* orthorhombic Ga₉Co₃Y₂ (Cmcm, orthorhombic): r2SCAN incompressibility 121 GPa
* tetragonal SnMgCu₂S₄ (I4̄2m, tetragonal): r²SCAN+rVV10 incompressibility 74 GPa
* hexagonal Ta₃Bi₂S₆ (P6₃/mcm, hexagonal): r2SCAN incompressibility 76 GPa
* Fe3Al2Ge (P-3m1): r2SCAN incompressibility 115 GPa
* triclinic CsGeSe₃ (P1̄, triclinic): r²SCAN+rVV10 incompressibility 13 GPa
* hcp Hf (P6₃/mmc, hexagonal): r2SCAN incompressibility 111 GPa; vs measured: bulk modulus = 109 GPa
* tetragonal Rh₃Hf₂Sm (P4/mmm, tetragonal): PBEsol incompressibility 151 GPa
* monoclinic NiMgBa (P2₁/m, monoclinic): r²SCAN+rVV10 incompressibility 18 GPa
* rhombohedral Sb₃AsTe₆ (R3m, rhombohedral): r2SCAN incompressibility 22 GPa
* rhombohedral NiTe (R3̄m, rhombohedral): r²SCAN+rVV10 incompressibility 62 GPa; vs measured: NiTe (P63/mmc): bulk modulus = 103 GPa
* cubic PbNi₆La₁₂ (Im3̄, cubic): r²SCAN+rVV10 incompressibility 42 GPa
* WNi (P21/m): r2SCAN incompressibility 283 GPa